DFT results

## SrBaBi (No. 139)
DFT (PBEsol) results
volume: 40 Å³ per atom

## CsK3Cl8F4 (No. 139)
PET-MAD-S 1.6 (machine-learned potential) results
volume: 26 Å³ per atom

## Ba4TaNbO9 (P3c1)
MACE-MPA-0 (machine-learned potential) results
volume: 18 Å³ per atom

## Mg2C3 (No. 12)
rSCAN results
volume: 11 Å³ per atom

## GaAl2P3 (No. 9), uniaxial strain ∥ [100]: -1%
GFN1-xTB (tight binding) results
volume: 22 Å³ per atom

## PrAg7O12 (Im-3), +1.5% uniaxial strain along [110]
DFT (PBEsol) results
volume: 12 Å³ per atom

## GeSe (P63/mmc)
DFT-LDA results
volume: 21 Å³ per atom
lab value: GeSe (Pnma): volume = 22.57 Å³/atom (diffraction)

## Ti2RhAl2 (No. 160)
DFT (PBEsol) results
volume: 16 Å³ per atom

## Ir2PbB2 (No. 139)
r2SCAN meta-GGA results
volume: 14 Å³ per atom

## Na5InF8 (R-3m), started as R-3m
r2SCAN meta-GGA results
volume: 15 Å³ per atom

## Sr2Ca2SiGe (Imma)
MACE-MPA-0 (machine-learned potential) results
volume: 31 Å³ per atom

## Ag2AlGaSe4 (No. 82)
r2SCAN meta-GGA results
volume: 25 Å³ per atom

## Y3Sb2Bi (No. 164)
DFT (PBEsol) results
volume: 29 Å³ per atom

## Nb2Mn3Au (No. 194)
PET-OMat-S (machine-learned potential) results
volume: 14 Å³ per atom

## PdIn (No. 12)
r2SCAN meta-GGA results
volume: 19 Å³ per atom

## RbMgCuTe2 (No. 119)
r2SCAN meta-GGA results
volume: 30 Å³ per atom

## Ti3V3MoCo (No. 69)
DFT (PBEsol) results
volume: 14 Å³ per atom

## C8H6Br4 (No. 2)
r2SCAN+D3(BJ) results
volume: 15 Å³ per atom
lab value: volume = 14.70 Å³/atom (100 K, diffraction)

## HfFeAl5 (No. 123), -3.6% biaxial strain parallel to (110)
MACE-MPA-0 (machine-learned potential) results
volume: 15 Å³ per atom

## SiO2 (No. 40)
DFT (PBEsol) results
volume: 16 Å³ per atom
lab value: SiO2 (P3221): volume = 12.56 Å³/atom (diffraction)

## L21 NbCo2Al
r2SCAN meta-GGA results
volume: 13 Å³ per atom

## HfZrO2Se2 (Pmm2), at 4 GPa
rSCAN results
volume: 19 Å³ per atom

## NbGeC2 (P3m1), -2% biaxial strain in the (0001) plane
MACE-MPA-0 (machine-learned potential) results
volume: 13 Å³ per atom

## Sc2Ga4AlInO12 (No. 5), uniaxial strain ∥ [100]: -1%
r2SCAN meta-GGA results
volume: 11 Å³ per atom